DFT results

crystal  space group  system  functional  remark  result  experiment
Br$_{2}$HNaZn  Pmmm, orthorhombic  at a pressure of 5 GPa  HSE06@PBE  -  calculated VBM–CBM gap 2.59 eV  -
AlBNa$_{2}$O$_{6}$Zr  R3m, rhombohedral  -  DFT-PBE  without LO-TO splitting  maximum zone-center phonon frequency (no LO-TO splitting) 1117 cm⁻¹  -
CdI2-type HfSe$_{2}$  -  +2% isotropic strain within the (0001) plane  GW (G0W0 from PBEsol)  -  calculated E$_{g}$^dir 1.993 eV  unstrained HfSe2 (1T, P-3m1): smallest direct gap = 2.02 eV (reflectivity)
Al$_{2}$Ga  P$\bar{3}$m1, trigonal  +3% [0001] uniaxial strain  DFT-PBE  without LO-TO splitting  maximum zone-center phonon frequency (no LO-TO splitting) 233 cm⁻¹  -
O3-NaO$_{2}$Sc  -  ε = +2.4% along [0001], all other strain components zero  PET-MAD-S 1.6+D3(BJ) (machine-learned potential)  -  lowest ω$_{opt}$(Γ) (< 0 if imaginary) 165.5 cm⁻¹  -
Ruddlesden-Popper Sr2ZrO4  I4/mmm  -  GLLB-SC  -  hole effective mass (harmonic mean over directions) 1.995 m₀  -
Ga3Al2As5  R3m  -  DFT-r2SCAN  -  atomic volume 22.8 A^3/atom  -
CaZrCo4Si4  C2/m  -2.25% uniaxial strain along [010]  DFT-PBEsol  -  a 10.39 Å; b 3.701 Å; cell length c 7.605 Å; volumetric mass density 5.843 g cm⁻³; mean nearest-neighbor separation 2.349 Å; distance from zirconium to the closest atom in its first coordination shell 2.879 Å  -
AsCuMg$_{2}$P  P3m1, trigonal  -  DFT-PBE  -  density of states within about 0.2 eV of the Fermi energy 0.342 states/eV per atom  -
Lu3NbO7  Cmcm  -  DFT-PBE  -  calculated VBM–CBM gap 2.83 eV  Lu3NbO7 (alloy, Fm-3m): band gap = 3.8 eV (absorption edge in optical transmission)
C$_{5}$Ta$_{3}$W$_{2}$  I4/mmm, tetragonal  -0.8% isotropic strain within the (001) plane  DFT-r2SCAN  -  density of states within about 0.2 eV of the Fermi energy 0.316 states/eV per atom  -
Ag$_{2}$Se  Pn$\bar{3}$m, cubic  -  PW91  -  calculated VBM–CBM gap 1.58 eV  Ag2Se (P212121): band gap = 0.07 eV (approximate)